Computed values

compound  symmetry  system  theory  remark  result  observed
PtTaTe5  Pmma  -  r2SCAN+D4  -  D_calc 8.05 g/cm^3; density of states at the Fermi level 0.191 per eV per atom  -
Bi2(SeO3)2(SeO4)  C2/c  Ge on Bi's site  the study of a defect in DD-RSH-CAM (with r2SCAN's lattice and size correction)  -  depth of the defect donor level below the conduction band edge (DD-RSH-CAM functional) 3.06 eV; DD-RSH-CAM acceptor transition level of the defect relative to the valence band maximum 3.52 eV; min(ET − EV, EC − ET) for the deepest defect level in DD-RSH-CAM 3.06 eV  -
ordered TiGe1.5Si0.5  C222_1  -  r2SCAN, from the Fermi surface  -  mean intraband plasma frequency 4.86 eV  -
Mg2O8Zr3  C2/m  -  hybrid DFT (HSE06)  -  theoretical smallest direct band-gap energy Eg,dir 5.61 eV  -
AlHgInS4  I-4  -  r2SCAN+rVV10  -  theoretical energy gap 1.98 eV  -
HgO4Re  P2_1/c  -  hybrid DFT (HSE06)  -  theoretical smallest direct band-gap energy Eg,dir 3.60 eV; theoretical SOC-corrected band gap 3.58 eV  -
Cu2Sn2Sr(100) surface  C2/m  -  r2SCAN+rVV10  -  surface energy γ 0.96 J/m^2  -
OSiTi3(130) surface  Cmcm  -  DFT (r2SCAN)  -  Ead of F using r²SCAN -2.86 eV  -
AlO6SbSr2  I4/m  -  DFT (r2SCAN)  -  total magnetic moment per atom 0.00 Bohr magnetons per atom  -
In8O28Si7Ti  Cm  -  r2SCANh  -  volume 12.1 Å3/atom  -
MgScAlO4  P21/m  -  DFT (r2SCAN)  -  formation enthalpy -3.40 eV/atom  -
ordered CdTe0.75Se0.25  Pmm2  -  hybrid DFT (HSE06)  -  theoretical smallest direct band-gap energy Eg,dir 1.35 eV; theoretical SOC-corrected band gap 1.11 eV  -
Ag2CdSnTe4  I-42m  (001) surface  the study of adsorption in HSE06 (starting from r2SCAN+rVV10's structures)  -  O adsorption energy (HSE06) 2.03 eV; S adsorption energy (HSE06) 1.00 eV; HSE06 adsorption energy difference ΔE_O* − ΔE_S* 1.03 eV  -
C4H2O3  P2_12_12_1  -  r2SCAN+rVV10  -  E_latt 79.4 kJ/mol  -
Bi2Ni3S2  I2_13  -  HSE06 with spin-orbit coupling  -  theoretical energy gap 0.00 eV  Bi2Ni3S2 (C2/m): band gap = 0 eV (a metal, no gap)
Nb2IrAl3  P63/mmc  -  DFT (r2SCAN)  -  volume 15.4 Å3/atom  -
Ag3STe  P-1  -  DFT (r2SCAN)  -  formation enthalpy -0.05 eV/atom  -
Li7O2BrCl2  I4/mmm  -  DFT (r2SCAN)  -  D_calc 2.48 g/cm^3; E_hull (compound itself excluded from the hull) 27 meV/atom; cohesive energy (E_coh) 3.67 eV/atom  -
Li5O5Ta  C2/m  substitutional germanium impurity at the tantalum site  r2SCAN, against HSE06's band edges  -  EA − EV 1.59 eV; trap depth of the deepest defect level, relative to the nearest band edge 1.59 eV; defect-related photoluminescence (PL) peak energy 2.25 eV; classical energy barrier to non-radiative capture at the defect 0.83 eV  -
BPt3U  P4mm  neutral uranium vacancy, U-rich  DFT (r2SCAN)  -  formation energy E_f 2.64 eV  -
LiO2RbSn(11-2) surface  C2/m  -  HSE06, as a correction to r2SCAN+rVV10  a learned potential puts a cut that couldn't be used 0.09 J/m² lower  HSE06 ionisation potential (IP) 3.33 eV; E_vac − E_CBM (HSE06, most stable face) 0.94 eV  -
Pd2TlPb3  Fmm2  (001) surface  DFT (r2SCAN)  -  surface energy γ 0.49 J/m^2  -
LaPd2Sb2  P4/nmm  -  DFT (r2SCAN)  -  total magnetic moment per atom 0.00 Bohr magnetons per atom  -
O9S2Zn3(001) surface  Cmcm  -  band alignment (HSE06, as a correction to r2SCAN)  from the mean of two faces 0.8 eV apart; about 1.7 eV less on a face of like energy  CBO with respect to cubic SiC (HSE06) 1.81 eV  -
Mg2Rh(001) surface  I4/mmm  -  DFT (r2SCAN)  -  work function 3.16 eV  -
ordered Hf2.5Zr1.5N(20-1) surface  C2/m  -  DFT (r2SCAN)  -  surface energy γ 1.89 J/m^2  -
O32Sn15Ti  Fmmm  -  r2SCANh  -  volume 11.8 Å3/atom  -
Ge3Hf3Ni  C2/m  -  DFT (r2SCAN)  -  bulk modulus 154 GPa  -
ErIrSn  P-62m  -  DFT (r2SCAN)  -  volume 20.6 Å3/atom  -
BaBi2O6  P-31m  -  hybrid DFT (HSE06)  -  total magnetic moment per atom 0.00 Bohr magnetons per atom  -
AuCa3Sn3  Imm2  neutral tin vacancy  DFT (r2SCAN)  -  total magnetic moment difference (cell with one vacancy minus perfect cell) 0.00 Bohr magnetons  -
BiCu2O4(110) surface  I4_1/a  -  the study of a molecule's splitting in DFT (r2SCAN, on a path from the gas that only a learned potential relaxed)  on (110)  r²SCAN barrier height Eb for dissociative chemisorption of gaseous H2O 0.00 eV  -